Computed values

Calculations on Al6 Ir1 Rh1 [P-6m2, hexagonal] with PET-OMAD-S (machine-learned potential) yield a c44 of 35.97 GPa, a Poisson's ratio (Hill) of 0.368, a v_L (polycrystal) of 5.711 km/s, a transverse wave speed c_T in a polycrystalline solid of 2.609 km/s and a Debye temperature from elastic constants of 361.0 K. With PBEsol, we obtain for Ge1 Mg1 N2 [P3m1, trigonal] ((0001) in-plane biaxial strain of +1%, no out-of-plane cell relaxation) an average nearest-neighbor distance ⟨d_NN⟩ of 1.885 Å and a longest N bond length in the first coordination shell of 2.160 Å. With r2SCAN, we obtain for N1 W1 [P63/mmc, hexagonal] a density of states within about 0.2 eV of the Fermi energy of 0.285 states/eV per atom. With r2SCAN, we obtain for sphalerite-type CdSe a computed direct band gap of 1.024 eV. In experiments on CdSe (F-43m), the band gap is 1.7 eV (zincblende, 300 K). Calculations on Ca1 O3 Zr1 [I4/mcm, tetragonal] with r2SCAN (remark: doubtful: it includes the strain energy of another functional's geometry) yield a ΔH_f of -3.57 eV/atom. In the lab, Ca1 O3 Zr1 (Pnma) shows a formation enthalpy of -3.682 eV/atom (powder, 298.15 K, hydrofluoric acid solution calorimetry). Calculations on ordered Ti1.5Zr1.5C2 [P3m1, trigonal] with LDA yield a D_calc of 5.750 g/cm^3, an average nearest-neighbor distance ⟨d_NN⟩ of 2.154 Å, a unit cell dimension a of 3.155 Å, a cell length c of 15.59 Å and a mean first-shell distance ⟨R⟩ for the Zr site of 2.253 Å. Calculations on hexagonal CdTe [P63mc, hexagonal] (uniaxially strained by -0.5% along [1-100]) with PBE0@PBE yield a computed direct band gap of 2.228 eV. Experimentally, CdTe (P63mc) has a band gap of 1.47 eV (film, UV-Vis absorption). With PBEsol, we obtain for Al1 As7 Ga6 [R3m, rhombohedral] (uniaxially strained by -3% along [1-100]) an effective mass of electrons of 0.04 m0. With r2SCAN, we obtain for 3C-SiC (remark: doubtful: it includes the strain energy of another functional's geometry) a ΔH_f of -0.36 eV/atom. Experiment gives it a formation enthalpy of -65.3 kJ/mol (β, cubic, 298 K). Calculations on Mo1 O6 Te1 [Pmm2, orthorhombic] (P = 12 GPa) with LDA yield a computed bandgap energy of 0.00 eV. With HSE06, we obtain for Br6 K2 Te1 [Fm-3m, cubic] (P = 2 GPa) a computed direct band gap of 2.771 eV. With PBEsol, we obtain for C16 Zr2Ni [I4/mcm] (+3% biaxial strain in the (100) plane) a density of states within about 0.2 eV of the Fermi energy of 1.037 states/eV per atom, a ΔE vs. the undeformed cell of 11.39 meV/atom and an average in-plane stress (σ_xx + σ_yy)/2 (tensile > 0) of 3.212 GPa. With GW (G0W0 from PBEsol), we obtain for Pt1 Si1 Ti1 [F-43m, cubic] a computed direct band gap of 2.356 eV. Calculations on Sc4HfZrO10 [Amm2] with PBEsol yield a V/N of 13.3 Å^3/atom. Calculations on zinc-blende GaBi [F-43m] with LDA yield a V/N of 30.6 Å^3/atom. Calculations on Mo1 S1 Se1 [P-6m2, hexagonal] with PBE+D3(BJ) (remark: doubtful) yield an ε(0) of 14.1. With HSE06, we obtain for cubic CsMnF3 (remark: not the ground state) a computed bandgap energy of 4.67 eV. With PBE0@PBE, we obtain for As1 Be2 K2 Sb1 [P-6m2, hexagonal] a computed direct band gap of 1.975 eV. Calculations on O6 Ru1 Sr2 Ti1 [P4/mmm, tetragonal] with PBE (remark: doubtful) yield a magnetic moment per atom of 0.07 μ_B/atom. Calculations on Ga2AlN3 [P3m1] (-1.5% biaxial strain in the (0001) plane, other dimensions held) with PBEsol yield a computed direct band gap of 2.465 eV. Experiment gives Ga2AlN3 (alloy, P63mc) a band gap of 4.09 eV (film, photoluminescence peak). With MACE-MPA-0 (machine-learned potential), we obtain for GdYSi4 [I-4m2] (+2.25% shear strain between [001] and [100]) a ΔE vs. the undeformed cell of 1.227 meV/atom and a shearing stress (τ) of 0.919 GPa. With optB88-vdW, we obtain for ordered ReSe1.5Te0.5 [P3m1, trigonal] a magnetic moment per atom of 0.03 μ_B/atom. Calculations on As1 Ce2 Ga1 Sb4 [I4mm, tetragonal] (biaxially strained by -1.2% in the (001) plane) with PET-OMat-S (machine-learned potential) yield a V/N of 24.7 Å^3/atom. With HSE06, we obtain for O2 Pb1 S1 Ti1 [Pmm2, orthorhombic] (P = 9 GPa) a computed bandgap energy of 0.82 eV. Calculations on K2 Se5 Sn2 [C2/c, monoclinic] (P = 3 GPa) with r2SCAN yield a hole effective mass m_h* harmonically averaged over directions of 0.890 m0. With PBE, we obtain for Ge2 Sb1 Ta1 [R3m, rhombohedral] (biaxially strained by +2% in the (0001) plane) a V/N of 22.1 Å^3/atom. With LDA (VWN), we obtain for SnGeSSe3 [P3m1] (-2.4% biaxial strain in the (0001) plane) a computed bandgap energy of 0.00 eV. With LDA, we obtain for As2 Ga3 P1 [I-4m2, tetragonal] a ΔH_f of -0.35 eV/atom. Calculations on Bi2 O6 Ru1 V1 [P4/mmm, tetragonal] (P = 12 GPa) with r2SCAN (remark: doubtful) yield a magnetic moment per atom of 0.07 μ_B/atom. With LDA, we obtain for δ-GaSe [P63mc] a computed direct band gap of 0.549 eV. In experiments on GaSe (P63mc), the band gap is 3.5 eV (film, 1 layer, 77 K, scanning tunnelling spectroscopy). With Stillinger-Weber (force field), we obtain for Hg4 S7 Se1 Zn4 [P3m1, trigonal] (uniaxially strained by -1.5% along [0001]) a V/N of 22.7 Å^3/atom. With PBE, we obtain for Cs1 Nb1 O3 [Amm2, orthorhombic] a ΔH_f of -2.42 eV/atom.